formula	symmetry	system	functional	remark	result	lab value
InGaS3	C2/m	biaxially strained by +1% in the (001) plane	PET-OMAD-S (machine-learned potential)	-	average volume per atom 22 Å³ per atom	-
VCl3	-	two-dimensional crystal, under an in-plane biaxial strain of +1.2%	SevenNet-0 (machine-learned potential)	-	energy relative to the unstrained structure 0.753 meV atom⁻¹; mean in-plane 2D stress (positive = tensile) 0.251 N/m	-
GeSiC2	P-6m2	uniaxial strain ∥ [0001]: -0.5%	PBE+D3(BJ)	-	total (electronic + ionic) dielectric constant 16	-
Co5Ag6Au	P3m1	-	PET-OMat-S (machine-learned potential)	-	average volume per atom 15 Å³ per atom	-
L12-ordered Fe3Pt	-	biaxially strained by -1.2% in the (001) plane	MACE-MPA-0 (machine-learned potential)	-	energy relative to the unstrained structure 1.260 meV atom⁻¹; mean in-plane stress σ∥ (positive = tensile) -1.438 GPa	-
TaNbVN3	P3m1	-	DFT (PBE)	-	average volume per atom 10 Å³ per atom	-
TiSn2S6	P-3m1	-2.4% biaxial strain in the (0001) plane	PBE+D3(BJ)	-	average electron effective mass 0.78 m₀	-
Ba2ZrSnO6	P4/mmm	-	SevenNet-0 (machine-learned potential)	-	Voigt–Reuss–Hill shear modulus 85.18 GPa; polycrystalline Young's modulus (Hill) 213.7 GPa; elastic stiffness c11 265.1 GPa; elastic stiffness c12 80.24 GPa; elastic stiffness c13 85.77 GPa; elastic stiffness c33 273.1 GPa	-
InSbSeTe2	-	two-dimensional crystal	HSE03	doubtful	ionization energy 5.2 eV	-
Ge3Si7	Cm	-	r2SCAN meta-GGA	-	calculated band gap Eg 0.7 eV	Si0.70Ge0.30 (alloy, amorphous): optical gap = 1.5 eV (film, hydrogenated amorphous alloy)
Ba3Ti2SnO9	Pmm2	uniaxial [010] strain of +4.5%, laterally clamped	MACE-MPA-0 (machine-learned potential)	-	energy relative to the unstrained structure 18.98 meV atom⁻¹; σ (uniaxial, tension positive) 9.004 GPa	-
Fe3Co3Pb2C2	Pmmm	-	DFT (PBEsol)	-	average volume per atom 11 Å³ per atom	-
α-Si3N4	P31c	-2.25% biaxial strain in the (0001) plane	SevenNet-0 (machine-learned potential)	-	energy relative to the unstrained structure 15.21 meV atom⁻¹; mean in-plane stress σ∥ (positive = tensile) -10.37 GPa	-
Co5Ni3SiGe3	P3m1	-	DFT (PBEsol)	-	a-axis lattice constant 3.928 angstrom; c-axis length 9.919 angstrom; volumetric mass density 8.979 g cm⁻³; mean nearest-neighbor separation 2.330 angstrom	-
PNbS4	I-4	+2% biaxial strain in the (001) plane	DFT (PBE)	-	energy relative to the unstrained structure 0.775 meV atom⁻¹; mean in-plane stress σ∥ (positive = tensile) 0.237 GPa	-
cubic Sr2NiMoO6	-	biaxially strained by -1% in the (001) plane	PET-OMat-S (machine-learned potential)	-	average volume per atom 12 Å³ per atom	unstrained Sr2NiMoO6 (I4/m): volume = 12.16 Å³/atom (diffraction)